Computed values

Crystal	Space group	Method	ΔH_f [eV atom⁻¹]	measured
GdY2Zn3	P4/mmm	r2SCAN	-0.37	-
PbLu3V4O16	I-42d	r2SCAN	-2.90	-
C5Ta4W	I4/m	r2SCAN	-0.49	-
Ca2GaNO	P4/nmm	r2SCAN	-1.79	-
Ba3O9Sc4	R-3m	r2SCAN	-3.53	-
BaLaAu	P63mc	r²SCAN+rVV10	-0.39	-
beta-YF3-type F3Sm	-	r2SCAN	-4.49	formation enthalpy = -1669 kJ/mol (298.15 K, calorimetry)
Ru5Ir3B4	P-6m2	r2SCAN	-0.20	-
kagome Bi5CsTi3	-	r²SCAN+rVV10	-0.39	-
Br3FNaSc	Cmmm	r²SCAN+rVV10	-2.38	-
NdNi4Si4Sm	P4/mmm	r2SCAN	-0.83	-
ClF5Ra3	R3m	r2SCAN	-3.83	-
BaSn	Cmcm	PBE	-0.72	-
BaN10Si7	Pc	r2SCAN	-1.34	-
FNbO2	Amm2	r²SCAN+rVV10	-2.97	-
LiO5PTi	P21/c	r2SCAN	-2.82	-
ordered W0.75Mo0.25C	P-6m2	r2SCAN	-0.17	-
HLaPt	Cmcm	r²SCAN+rVV10	-0.93	-
RbBa2PdH5	I4/mcm	r2SCAN	-0.50	-
OPr2Se2	P21/c	HSE06	-2.64	-
Ca2Ge2OS6Zn	P-421m	r2SCAN	-1.39	-
Al2As2Te2Th	P-3m1	HSE06+D3	-0.66	-
As12ScTi10	P31m	r2SCAN	-1.03	-
CdNi6Sb	P4/mmm	r2SCAN	0.01	-